ordered MoSe0.5Te1.5 (P3m1), +1.2% biaxial strain parallel to (0001) | HSE06@PBE | calculated lowest direct bandgap: 1.257 eV
ordered Ba0.75Sr0.25Te (Pm-3m), uniaxial strain ε = +1% along [110] | HSE06@PBE | calculated lowest direct bandgap: 2.162 eV
Ag1 Au1 S1 (Cmcm) | WC | calculated lowest direct bandgap: 0.244 eV
ordered Cd0.5Zn0.5Se (P3m1) | GGA-PBEsol | calculated lowest direct bandgap: 0.644 eV [experimental value: Cd0.5Zn0.5Se (alloy, F-43m): band gap = 2.1 eV (experimental value quoted from Adachi's 2009 compilation)]